Task: estimate the PBEsol+SOC result for ZrCo₄Cu in F4̄3m, #216 (spins parallel).
Answer: electronic density of states near the Fermi level (within about 0.2 eV) 1.393 states/eV per atom, largest on-site spin moment 1.116 μB and magnitude of the largest atomic orbital magnetic moment 0.076 μB

Q: What does GGA-PBEsol give for Au₃Cd in I4/mmm, #139 (+1% uniaxial strain along [110])?
A: The electronic density of states near the Fermi level (within about 0.2 eV) is 0.289 states/eV per atom, the avg. Fermi velocity vF is 12.99 10⁵ m/s, the E_strained − E_unstrained is 0.515 meV/atom and the uniaxial stress (tension positive) is 0.801 GPa.

Task: estimate the HSE result for orthorhombic Ag₃Sn (+2% biaxial strain in the (100) plane, other dimensions held).
Answer: electronic density of states near the Fermi level (within about 0.2 eV) 0.245 states/eV per atom, E_strained − E_unstrained 8.040 meV/atom and average in-plane stress (tensile positive) 3.132 GPa

Q: What does PBEsol+SOC give for cubic perovskite barium plutonate (remark: doubtful)?
A: The electronic density of states near the Fermi level (within about 0.2 eV) is 0.725 states/eV per atom.

Q: What does DFT-LDA give for LaMnGe in P4/nmm, #129 (+2% uniaxial strain along [001], other dimensions held)?
A: The electronic density of states near the Fermi level (within about 0.2 eV) is 1.058 states/eV per atom, the spin polarization near the Fermi level is -56.39 %, the largest on-site spin moment is 1.590 μB, the magnetocrystalline anisotropy energy (positive for an easy axis) is 0.220 meV/atom, the magneto-crystalline anisotropy energy (MAE) per volume (positive values favour an easy axis) is 1.753 MJ/m³ and the orbital magnetic moment of the most magnetic element is 0.020 μB.
Experimentally, unstrained LaMnGe (P4/nmm) has an ordered moment of 2.41 μB (for Mn, 280 K, neutron powder diffraction).

Q: What does GGA-PBEsol give for ScNi₂Zn in P4/mmm, #123 (on the lattice of TiNi2Zn)?
A: The electronic density of states near the Fermi level (within about 0.2 eV) is 0.478 states/eV per atom, the avg. Fermi velocity vF is 4.379 10⁵ m/s, the modulus of rigidity (Hill average) is 49.13 GPa, the Young's modulus E in the Hill approximation is 135.7 GPa, the elastic stiffness c11 is 209.9 GPa and the elastic stiffness c12 is 192.1 GPa.

Task: estimate the r2SCAN+D4 result for Ba₂Au₄Zn₃Ga in P4̄m2, #115 (+4.5% biaxial strain in the (001) plane).
Answer: electronic density of states near the Fermi level (within about 0.2 eV) 0.347 states/eV per atom

Q: What does GGA-PBEsol give for CuTlO₂ in P4̄m2, #115?
A: The electronic density of states near the Fermi level (within about 0.2 eV) is 0.646 states/eV per atom, the avg. Fermi velocity vF is 1.369 10⁵ m/s, the elastic stiffness c11 is 178.8 GPa, the elastic stiffness c12 is 100.2 GPa, the elastic stiffness c13 is 94.52 GPa and the elastic stiffness c33 is 80.03 GPa.

Task: estimate the r²SCAN result for zirconium ditelluride (ZrTe₂) in P6₃mc, #186.
Answer: electronic density of states near the Fermi level (within about 0.2 eV) 0.252 states/eV per atom

Q: What does r2SCAN+rVV10 give for ZrNi2Ge in P63/mmc?
A: The electronic density of states near the Fermi level (within about 0.2 eV) is 0.704 states/eV per atom.

Task: estimate the HSE result for CuZrP₂ in P4/nmm, #129.
Answer: electronic density of states near the Fermi level (within about 0.2 eV) 0.262 states/eV per atom

Q: What does r²SCAN give for HfNiSi₃ in P2/m, #10 (+1.6% biaxial strain in the (100) plane, other dimensions held)?
A: The electronic density of states near the Fermi level (within about 0.2 eV) is 0.181 states/eV per atom, the E_strained − E_unstrained is 9.255 meV/atom and the average in-plane stress (tensile positive) is 6.104 GPa.